First-principles data

With PBE, we obtain for BiInPt6 [P4/mmm, #123] an E_form of -0.20 eV per atom.

Calculations on GaIn3P4 [P-43m, #215] ((001) biaxial strain, ε = -1%) with HSE06@PBE yield a calculated bandgap energy of 1.58 eV. Measurements on In0.75Ga0.25P (P63mc) find a band gap of 1.6 eV (nanostructure, 10 K, photoluminescence assigned to band-to-band emission).

With PBEsol, we obtain for SnGeSiN4 [Pm, #6] (uniaxially strained by +0.5% along [100]) a m_e* of 0.28 m₀.

With PBEsol, we obtain for VMoNb2O8 [Pm, #6] (uniaxially strained by +2% along [100], zero transverse strain) a D(E) averaged from about 0.4 eV below to about 0.4 eV above E_F of 0.515 states/eV per atom, a spin polarization near E_F of 18.15 %, a max. atomic spin moment m_s of 1.401 μB, a strain energy E_s of 4.109 meV/atom and a uniaxial tensile stress (negative in compression) of 6.492 GPa.

Calculations on MoWTe4 [P-6m2, #187] with rev-vdW-DF2 yield an elastic constant C33 of 46.80 GPa, an elastic constant C44 of 20.85 GPa and a Poisson's ratio (Voigt–Reuss–Hill average) of 0.185.

With PBE, we obtain for marcasite FeS2 ((001) biaxial strain, ε = +1.5%) a cell length a of 4.502 Å, a lattice parameter b of 5.492 Å, a cell parameter along the c axis of 3.366 Å, a ρ of 4.787 g/cc, a mean NN distance of 2.251 Å and a minimum distance from S to its nearest neighbors of 2.251 Å. When FeS2 (Pnnm) is measured, a = 4.445, b = 5.425, c = 3.386 Å (diffraction, on the paper's own axes). When unstrained FeS2 (marcasite, Pnnm) is measured, the density is 4.9 g/cm³ (mineral specific gravity).

Calculations on L12 NiFe3 with SevenNet-l3i5 (machine-learned potential) yield an incompressibility of 151 GPa.

Calculations on In4PAs3 [Pmm2, #25] ((001) biaxial strain, ε = +3.6%) with PBE yield a d_max from P to its first coordination shell of 2.645 Å and an out-of-plane strain ε_⊥ for the (001) orientation of -3.997 %.